DFT results

| compound | symmetry | system | theory | remark | result | experiment |
|---|---|---|---|---|---|---|
| scandium indium aluminum nitride ScInAl₂N₄ | P2/m | +2% biaxial strain in the (001) plane, other dimensions held | GGA-PBE | - | mean nearest-neighbour distance 2.154 angstrom; shortest Al–neighbor distance in the first coordination shell 2.110 angstrom; distance from Al to its farthest first-shell neighbor 2.162 angstrom | - |
| ordered Sc₀.₅Al₀.₅N | I4₁/amd | +1.6% biaxial strain in the (001) plane, other dimensions held | GGA-PBEsol | - | strain energy 6.809 meV/atom; average in-plane normal stress (+ tensile, − compressive) 7.258 GPa | - |
| Tl₅Sb₄Bi | Cm | - | GGA-PBEsol | - | average Tl-site bond length (4 nearest neighbors) 2.899 angstrom | - |
| ZnBa₃P₂S | P4/mmm | at 1 GPa | PBE+D3(BJ) | - | computed lowest direct bandgap 0.815 eV | - |
| magnesium chloride MgCl₂ | Pmma | - | PBE+D3(BJ) | - | Voigt–Reuss–Hill shear modulus 8.29 GPa; modulus of elasticity (Hill average) 21.98 GPa; ΔE (vs. R-3m phase) 145.8 meV/atom; Poisson's ratio (Voigt–Reuss–Hill average) 0.326 | - |
| CoRuAl2 | P4/mmm | -3% uniaxial strain along [001] | MACE-MPA-0 (machine-learned potential) | - | min. optical phonon freq. at Γ (imag. as negative) 169.5 cm-1 | - |
| cadmium cobalt molybdenum oxide Cd₄Co₆MoO₁₆ | Fmm2 | - | PBE+U | - | lattice parameter a 13.52 angstrom; lattice parameter b 13.59 angstrom; lattice parameter c 9.616 angstrom | - |
| lanthanum manganese silicide LaMnSi | P4/nmm | - | r²SCAN | - | magnetization M 0.6 μB/atom | saturation moment per atom = 0.08 μB (PbFCl type) |
| GeSi2 | I-4m2 | -0.5% biaxial strain in the (001) plane | GGA-PBEsol | - | min. optical phonon freq. at Γ (imag. as negative) 92.23 cm-1 | - |
| Au₂Ge₂S₅ | P-3m1 | - | r²SCAN | doubtful | average DOS within approximately ±0.2 eV of the Fermi level 0.506 states/eV per atom | - |
| TaNbP2 | Imm2 | - | MACE-MPA-0 (machine-learned potential) | - | K_0 207 GPa | - |
| fcc Ga | - | - | PBE+D3 | - | volume per atom 19 Å3/atom | Ga (Cmcm): volume = 18.63 Å³/atom (220 K, diffraction) |
| silver vanadium oxide AgVO₃ | Fd-3m | - | PET-MAD-S 1.6+D3(BJ) (machine-learned potential) | - | volume per atom 12 Å3/atom | AgVO3 (C2/c): volume = 14.08 Å³/atom (diffraction) |
| calcium lead niobium oxide CaPbNb₂O₆ | Amm2 | -1.5% uniaxial strain along [100] | GGA-PBEsol | doubtful | distance from Ca to its farthest first-shell neighbor 3.082 angstrom | - |
| ordered Hf₀.₅Zr₀.₅O₂ | R-3m | - | GGA-PBEsol | - | harmonic mean of the directional hole effective masses 0.709 m_0 | - |
| TiZrSrBaO₆ | F-43m | -1% biaxial strain in the (001) plane | r²SCAN | - | computed E_g 2.9 eV | - |
| zirconium tin sulfide ZrSnS₄ | - | 2D sheet, on the lattice of TiSnS4 | HSE | doubtful: the step to a band edge, which was taken from another method's bands, may not hold here | computed E_g 0.9 eV | - |
| SiO₂ | Ima2 | - | PBE+D3 | doubtful: it includes the strain energy of another functional's geometry | formation energy from the elements -2.8 eV atom⁻¹ | SiO2 (phase not stated): formation enthalpy = -910.9 kJ/mol (298 K) |
| cesium sodium lutetium chloride Cs₂NaLuCl₆ | Fm-3m | on the lattice of Cs2NaLaCl6 | GGA-PBE | - | mean nearest-neighbour distance 2.923 angstrom; average Lu-site bond length (6 nearest neighbors) 2.627 angstrom | - |
| ordered ZnSe₀.₄Te₀.₆ | R3m | - | Stillinger-Weber (force field) | - | volume per atom 26 Å3/atom | - |
| rubidium niobium selenide Rb₃NbSe₄ | I-42m | - | MACE-MPA-0+D3(BJ) (machine-learned potential) | - | volume per atom 43 Å3/atom | - |
| Ni-Fe compound Ni₃Fe | I4/mmm | - | GGA-PBE | - | computed E_g 0.0 eV | - |
| titanium tin sulfide TiSnS₄ | Imma | - | GGA-PBE | - | lattice parameter a 6.980 angstrom; lattice parameter b 7.435 angstrom; lattice parameter c 10.38 angstrom; D_calc 3.633 g/cm3; mean nearest-neighbour distance 2.482 angstrom; shortest Ti–neighbor distance in the first coordination shell 2.442 angstrom | - |
| NbMoN2 | R-3m | - | PET-MAD-S 1.6 (machine-learned potential) | doubtful: it relaxed to a cell whose proportions differ from the given one's by over 8% | volume per atom 10 Å3/atom | - |